Computed values

With HSEsol, we obtain for Heusler Ru2HfSn in Fm-3m, No. 225 a volume of 15.9 Å³ per atom.
With vdW-DF-cx, we obtain for orthorhombic elemental iodine in Cmce, No. 64 a lattice constant a of 7.232 Å, a lattice constant b of 4.454 Å and a lattice constant c of 9.646 Å. Measurements on I (Cmce) find a = 4.78, c = 9.77 Å (on the paper's own axes).
With mBJ, we obtain for GdScO3 in Pnma (on the r2SCAN structure) a theoretical band gap of 4.00 eV.
With HSE06, we obtain for wurtz-stannite AgCd2GaS4 a theoretical band gap of 2.23 eV. In experiments on it, the band gap is 2.15 eV (300 K).
With BEEF-vdW, we obtain for orthorhombic thallium tetrathiophosphate in Pnma, No. 62 a formation energy of -0.48 eV per atom.
Calculations on orthorhombic trinickel boride in Pnma, No. 62 with vdW-DF3-opt2 yield a volume of 9.3 Å³ per atom. When it is measured, the volume is 9.48 Å³/atom (293 K, diffraction).
With HSE06, we obtain for tetragonal strontium iron arsenide in I4/mmm, No. 139 a volume of 20.8 Å³ per atom. Measurements on it find a volume of 19.04 Å³/atom (diffraction).
With LC-ωPBE, we obtain for tetragonal copper iron disulfide in I-42d, No. 122 (geometry optimized with r2SCAN) a theoretical least direct gap of 6.29 eV. Experiment gives CuFeS2 (I-42d) a smallest direct gap of 0.76 eV (film, spectroscopic ellipsometry).
With rev-vdW-DF2, we obtain for monoclinic Cs2Hg3I8 in Cm, No. 8 a lattice constant a of 7.390 Å, a lattice constant b of 21.960 Å, a lattice constant c of 7.677 Å and a cell angle β of 110.47 degrees.
With r²SCAN+rVV10, we obtain for orthorhombic potassium monoferrite in Pbca, No. 61 a lattice constant a of 5.514 Å, a lattice constant b of 11.081 Å and a lattice constant c of 15.868 Å. Experiment gives it a = 5.577, b = 11.227, c = 15.89 Å (diffraction, on the paper's own axes).
Calculations on orthorhombic Y-124 in Cmmm, No. 65 with BEEF-vdW yield a formation energy of -1.70 eV per atom.
Calculations on NiWO4 in P2/c with r²SCAN (remark: the highest polar mode's) yield a TO phonon at Γ of 848 cm⁻¹.
Calculations on CaCl2-type calcium dibromide in Pnnm, No. 58 with SCAN yield a volume of 32.6 Å³ per atom. Experimentally, it has a volume of 32.74 Å³/atom (diffraction).
Calculations on Heusler Pd2MnSn with revPBE yield a spin moment of Mn of 4.03 μB. Measurements on Pd2MnSn (Fm-3m) find an ordered moment of 4.23 μB (for Mn, magnetic and neutron diffraction study).
With G0W0@PBE, we obtain for B1 rubidium fluoride (geometry optimized with r2SCAN) a theoretical band gap of 9.58 eV. In the lab, it shows a band gap of 10.3 eV (rock salt, mostly low-temperature values).
With PBE0, we obtain for monoclinic indium orthoniobate in P2/c, No. 13 a theoretical least direct gap of 5.78 eV.
With OFR2, we obtain for villiaumite (sodium fluoride) a longitudinal speed of sound of 5.93 km/s, a transverse speed of sound of 3.52 km/s and a Debye temperature of 502 K. In experiments on it, the longitudinal speed of sound is 5.663 km/s (NaCl structure, polycrystal, derived from elastic constants and density, VRH average), the transverse speed of sound is 3.34 km/s (rock salt, polycrystal) and the Debye temperature is 474.5 K (rock salt, from elastic constants).
Calculations on orthorhombic GdPt in Pnma, No. 62 with r²SCANh yield a volume of 22.6 Å³ per atom. Experiment gives it a volume of 22.25 Å³/atom (diffraction).
With PBEsol, we obtain for MnP-type rhodium monogermanide a formation energy of -0.59 eV per atom. Experiment gives it a formation enthalpy of -113.8 kJ/mol (direct synthesis calorimetry).
Calculations on chalcocyanite (copper sulphate) with PBE yield a volume of 12.2 Å³ per atom. Experimentally, it has a volume of 11.27 Å³/atom (100 K, diffraction).
With rVV10, we obtain for HfAg in P4/nmm a formation energy of -0.12 eV per atom.
With r²SCAN+rVV10, we obtain for monoclinic Rb3Ta2AsS11 in Cc, No. 9 a lattice constant a of 14.492 Å, a lattice constant b of 12.793 Å, a lattice constant c of 9.602 Å and a cell angle β of 99.45 degrees.
Calculations on Bi2Ga4O9 in Pbam with r²SCAN+D4 yield a bulk modulus of 107 GPa. In experiments on it, the bulk modulus is 102 GPa (synchrotron powder XRD in diamond anvil cell).
With optB88-vdW, we obtain for filled skutterudite CeFe4P12 in Im-3, No. 204 a magnetic moment of 0.00 μB per atom.